{"formula": "As1 Ba1 Cd1 F1", "sg": "P4/nmm, tetragonal", "case": "+3% uniaxial strain along [001], other dimensions held", "xc": "PBEsol", "remark": "doubtful", "static dielectric constant": 20.8}
{"formula": "Cl1 Cs1 O3", "sg": "R3m, rhombohedral", "case": "-0.75% biaxial strain in the (11-20) plane", "lab value": "unstrained Cl1 Cs1 O3 (R3m): refractive index = 1.587 (powder, at 589 nm, in the basal plane, grain immersion in white light)", "xc": "PBE", "lowest optical phonon at the zone centre (negative if imaginary) [cm⁻¹]": 57.95, "mean electronic relative permittivity": 2.391, "long-wavelength refractive index (mean over directions)": 1.546}
{"formula": "Fe2 Ga1 Pb1 Pr1", "sg": "I4mm, tetragonal", "xc": "SevenNet-l3i5 (machine-learned potential)", "remark": "not the ground state", "lowest optical phonon at the zone centre (negative if imaginary) [cm⁻¹]": 18.66}
{"formula": "BiNbSe4", "sg": "P-6m2", "xc": "TPSS", "theoretical band gap [eV]": 0.00}
{"formula": "Br3 I3 Rb2 S1", "sg": "R3m, rhombohedral", "case": "+4.5% shear strain between [0001] and [1-100]", "xc": "PET-OMat-S+D3(BJ) (machine-learned potential)", "energy relative to the unstrained cell [meV/atom]": 1.369, "shear stress [GPa]": 0.298}
{"formula": "Cd1 Te1", "lab value": "band gap = 1.47 eV (300 K)", "xc": "PBE", "theoretical smallest direct gap [eV]": 0.563}
{"formula": "Cd1 O4 Sn3", "sg": "Cm, monoclinic", "xc": "LDA", "remark": "doubtful: it includes the strain energy of another functional's geometry", "formation energy [eV per atom]": -1.31}
{"formula": "NbN", "sg": "Fm-3m", "xc": "WC", "density of states within about 0.2 eV of the Fermi level [states/eV per atom]": 0.461, "mean Fermi velocity [10⁵ m/s]": 8.427}
{"formula": "Cd1 Mg1 O4 Zn2", "sg": "R3m, rhombohedral", "case": "+2.25% biaxial strain in the (11-20) plane", "xc": "MACE-MPA-0+D3(BJ) (machine-learned potential)", "energy relative to the unstrained cell [meV/atom]": 7.919, "mean in-plane stress, positive in tension [GPa]": 4.337}
{"formula": "CuAu-type NaBi", "xc": "SevenNet-l3i5 (machine-learned potential)", "volume [Å³ per atom]": 29.1}
{"formula": "C1 Ge2 Si2 Sn1", "sg": "Imm2, orthorhombic", "case": "-1.2% biaxial strain in the (010) plane", "xc": "PBE", "theoretical band gap [eV]": 0.00}
{"formula": "Be1 Se1", "sg": "P63/mmc, hexagonal", "lab value": "Be1 Se1 (zincblende, F-43m): smallest direct gap = 5.5 eV (direct gap at zone centre)", "xc": "HSE06", "theoretical smallest direct gap [eV]": 3.336}